Computed values

With r2SCAN+D4, we obtain for Lu2CBr2 (R-3m) a net magnetization of 0.00 μB/atom.
Calculations on bismuth scandium niobium oxide (BiScNb2O8) (C2) with r²SCAN yield a net magnetization of 0.00 μB/atom.
With r²SCAN, we obtain for K2CeB2O6 (R-3m) a net magnetization of 0.00 μB/atom.
With HSE06+D3, we obtain for MgGeTe2 (R-3m) a net magnetization of 0.00 μB/atom.
Calculations on SrLaOs2N4 (P4/mmm) with r²SCAN yield a net magnetization of 0.00 μB/atom.
Calculations on lithium strontium aluminum nitride (LiSrAl3N4) (P-1) with r²SCAN yield a net magnetization of 0.00 μB/atom.
With r²SCAN, we obtain for scandium titanium nitride (ScTi3N4) (I4/mmm) a net magnetization of 0.00 μB/atom.
Calculations on lithium boride (Li3B2) (I4_1/amd) with PBEsol yield a net magnetization of 0.00 μB/atom.
Calculations on intermetallic Sc2PtCd (Fm-3m) with r²SCAN yield a net magnetization of 0.00 μB/atom.
With r²SCAN, we obtain for Na4BiH (P-6) a net magnetization of 0.00 μB/atom.
Calculations on La2YPd2 (P4/mbm) with r²SCAN yield a net magnetization of 0.00 μB/atom.
With r²SCAN, we obtain for intermetallic ErMgGa (P-62m) (remark: 4f moments left out) a net magnetization of 0.00 μB/atom.
With rev-vdW-DF2, we obtain for sodium tin nitride (NaSnN) (P6_3mc) a net magnetization of 0.00 μB/atom.
With r²SCAN, we obtain for UV2O8 (C2/m) a net magnetization of 0.00 μB/atom.
With r2SCAN+rVV10, we obtain for Th2AsON (P3m1) a net magnetization of 0.00 μB/atom.
Calculations on lanthanum cobalt silicide (LaCoSi2) (Cmcm) with PBEsol yield a net magnetization of 0.00 μB/atom.
Calculations on intermetallic Zr2TiTc2 (I4/mmm) with LDA yield a net magnetization of 0.00 μB/atom.
Calculations on intermetallic HfZr2Ga2 (P4/mbm) with r²SCAN (remark: the magnetic order is undecided) yield a net magnetization of 0.21 μB/atom.
Calculations on orthorhombic TiYO3 with r2SCAN+U yield a net magnetization of 0.20 μB/atom. As measured, it has a net moment of 0.168 μB/atom (in a field of 7 T along the easy axis, at 5 K, by SQUID magnetometry, on a single crystal).
With r2SCAN+rVV10, we obtain for BiMgI2 (R-3m) a net magnetization of 0.00 μB/atom.
Calculations on ScTaO2F4 (Amm2) with r2SCAN+rVV10 yield a net magnetization of 0.00 μB/atom.
Calculations on potassium copper oxide (KCuO) (Cmcm) with rev-vdW-DF2 yield a net magnetization of 0.00 μB/atom.
With PBEsol, we obtain for CaPd3Zn2 (P6/mmm) a net magnetization of 0.00 μB/atom.
With r²SCAN, we obtain for CaI3SCN (Pmn2_1) a net magnetization of 0.00 μB/atom.